Calculated properties

crystal  space group  system  theory  cell volume per atom [Å³ per atom]  experiment
cobalt monoboride  Pnma  (001) biaxial strain, ε = +1.6%  LDA  7.5  unstrained CoB (Pnma): volume = 7.86 Å³/atom (diffraction)
wurtzite GaN  P63mc  -  GFN1-xTB (tight binding)  13.0  volume = 11.52 Å³/atom (diffraction)
K$_2$Mg$_3$Ga$_3$  R3m  -  PBEsol  22.9  -
TaWC$_2$  C2/m  -  MACE-MPA-0 (machine-learned potential)  10.9  -
InGa$_2$P$_2$Sb  P3m1  -  PBE+D3  25.4  -
ZrSSe  P3m1  -  rev-vdW-DF2  23.8  -
Hg2Cd2SeTe3  Pmmm  -  r2SCAN  27.0  -
Cu$_2$ScGaO$_4$  P-3m1  -  MACE-MPA-0 (machine-learned potential)  12.4  -
silver(I) nitrate  R3m  -  SevenNet-l3i5 (machine-learned potential)  13.4  AgNO3 (Pbca): volume = 12.97 Å³/atom (diffraction)
ThCr2Si2-type BaPd$_2$As$_2$  I4/mmm  -  SevenNet-0 (machine-learned potential)  21.8  -
nickel  I4/mmm  -  EAM (force field)  10.9  Ni (Fm-3m): volume = 10.94 Å³/atom (diffraction)
K4CuAs2  R-3m  -  PBEsol  34.6  -
phenacite-type germanium(IV) nitride  -  -  PBE  12.7  -
NaPb  P4/mmm  -  PBEsol  27.7  NaPb (I41/acd): volume = 31.04 Å³/atom (diffraction)
rocksalt hafnium monocarbide  -  -  LDA  12.0  -
RbNb$_2$O$_5$  Cmmm  (001) biaxial strain, ε = -0.75%  PBEsol  12.4  -